{"compound": "Cu1 Ge4 O12 Tb2", "space_group": "P-1, #2", "method": "r2SCAN meta-GGA", "volume [Å³/atom]": 13.3, "experiment": "volume = 13.33 Å³/atom (diffraction)"}
{"compound": "MgCdS₂ (magnesium cadmium sulfide)", "space_group": "I-42d, #122", "system": "(110) surface plane", "method": "r2SCAN+rVV10", "semilocal ionisation energy [eV]": 6.62, "semilocal electron affinity [eV]": 3.93}
{"compound": "CrB-type LaGa", "space_group": "Cmcm", "system": "(010) surface", "method": "r2SCAN meta-GGA", "work function [eV]": 2.50}
{"compound": "Zn₈Ga₁₅TiO₃₂ (zinc gallium titanium oxide)", "space_group": "R-3m, #166", "method": "r2SCANh", "density [g/cm³]": 6.14, "energy above competing phases [meV/atom]": 13}
{"compound": "HgCdTe₂ (mercury cadmium telluride)", "space_group": "R3m, #160", "method": "HSE06+D3", "calculated least direct gap [eV]": 0.69, "calculated band gap with spin-orbit coupling [eV]": 0.39, "density [g/cm³]": 7.05, "energy above competing phases [meV/atom]": 4}
{"compound": "SrAcRh", "space_group": "Pmmn", "method": "rev-vdW-DF2", "calculated band gap [eV]": 0.00}
{"compound": "Na₂CdTe₂ (sodium cadmium telluride)", "space_group": "Ibam, #72", "method": "r2SCAN+rVV10", "density [g/cm³]": 4.48, "energy above competing phases [meV/atom]": 27, "cohesive energy [eV/atom]": 2.58}
{"compound": "intermetallic Gd₂Os", "space_group": "Fm-3m, #225", "system": "(110) surface plane", "method": "r2SCAN+rVV10", "work function [eV]": 3.00}
{"compound": "intermetallic La₂Ir₃Pb₅", "space_group": "Ibam, #72", "method": "r2SCAN meta-GGA", "energy of formation [eV/atom]": -0.31}
{"compound": "BaPtGe₃ (barium platinum germanide)", "space_group": "I4mm, #107", "method": "r2SCAN meta-GGA", "energy of formation [eV/atom]": -0.68}
{"compound": "intermetallic Cu₄AuZn", "space_group": "P2₁/m, #11", "system": "(010) surface plane, slab: large", "method": "BEEF-vdW, on RPBE's structures", "adsorption energy of H by BEEF-vdW [eV]": 0.10, "adsorption energy of S by BEEF-vdW [eV]": -1.10, "adsorption energy of H less that of S by BEEF-vdW [eV]": 1.20}
{"compound": "Zr₂TaC₃ (zirconium tantalum carbide)", "space_group": "Pnma, #62", "method": "r2SCAN meta-GGA", "density [g/cm³]": 8.97, "energy above competing phases [meV/atom]": 21, "cohesive energy [eV/atom]": 7.95, "states at Fermi level [per eV per atom]": 0.23}
{"compound": "Zn3WN4", "space_group": "Pmn21", "method": "r2SCAN+rVV10", "shear modulus [GPa]": 65, "Young's modulus [GPa]": 174}
{"compound": "Ba8 N24 S1 W7", "space_group": "P1, #1", "method": "HSE06 hybrid DFT", "energy of formation [eV/atom]": -0.51}
{"compound": "In1 La1 O6 Te1", "space_group": "P-31c, #163", "system": "neutral missing O atom", "method": "r2SCAN meta-GGA", "change of the net moment by a vacancy [μB]": 0.00}
{"compound": "BaIn2", "space_group": "Imma", "system": "(011) surface", "method": "r2SCAN meta-GGA", "work function [eV]": 2.70}